Simulation summary

r2SCAN gives CsTcO(OH)F₂ [P2₁/m] a heat of formation of -2.1 eV/atom.

r2SCAN gives TlTiWO₅F [Ima2] a heat of formation of -2.4 eV/atom.

r2SCAN+U gives Mn₄AsBr₅ [P1] a heat of formation of -0.9 eV/atom.

r2SCAN+U gives La₂Co₂O₅ [Ima2] a heat of formation of -2.6 eV/atom.

r2SCAN+rVV10 predicts that Rb₂LiAuI₆ [I4/mmm] has a heat of formation of -0.9 eV/atom.

r2SCAN+rVV10 gives K2CuRhCl6 [Fm-3m] a heat of formation of -1.4 eV/atom.

PBE predicts that U₂ReH₆ [Fm-3m] (nonmagnetic calculation) has a heat of formation of 0.0 eV/atom.

PBE predicts that Ta₂SiB₂ [P4/mbm] has a heat of formation of -0.4 eV/atom.

r2SCAN gives K₂Li₃MnS₄ [Ibam] a heat of formation of -1.3 eV/atom.

r2SCAN+rVV10 predicts that Mn₃CoSb₂Te₂ [P2/m] has a heat of formation of -0.2 eV/atom.

r2SCAN predicts that CsFeO₂ [Pnma] has a heat of formation of -1.8 eV/atom.

r2SCAN+U predicts that CsNa₂FeF₆ [C2/m] has a heat of formation of -2.8 eV/atom.

r2SCAN gives C15 ScIr₂ [Fd-3m] a heat of formation of -0.8 eV/atom. As measured, it has a formation enthalpy of -198.9 kJ/mol, or -0.6872 eV/atom (powder, direct synthesis calorimetry).

rev-vdW-DF2 gives Tl₂HgO₂ [P2₁/c] a heat of formation of -0.5 eV/atom.

r2SCAN+U predicts that LiCrO₂ [R3m] has a heat of formation of -2.4 eV/atom.

r2SCAN+rVV10 gives Fr₂ThBr₆ [Fm-3m] a heat of formation of -2.1 eV/atom.

r2SCAN gives Ag3PO4 [P63mc] a heat of formation of -1.2 eV/atom. As measured, Ag3PO4 (P-43n) has a formation enthalpy of -1005 kJ/mol, or -1.302 eV/atom (298 K).

PBE predicts that perovskite CaFeO₃ [Pnma] has a heat of formation of -2.0 eV/atom.

r2SCAN predicts that ZrC [P6₃/mmc] has a heat of formation of -0.7 eV/atom. Experimentally, ZrC (Fm-3m) has a formation enthalpy of -48.5 kcal/mol, or -1.05 eV/atom (298 K).

r2SCAN gives RuInGa₂ [Pmn2₁] a heat of formation of -0.3 eV/atom.

r2SCAN gives Rb₂PtTe₂ [Immm] a heat of formation of -1.0 eV/atom.

PBE predicts that YHfFe₄ [F-43m] has a heat of formation of -0.2 eV/atom.

r2SCAN predicts that BeB [P4/nmm] has a heat of formation of 0.6 eV/atom.

r2SCAN predicts that VCrRh6 [P4/mmm] has a heat of formation of -0.3 eV/atom.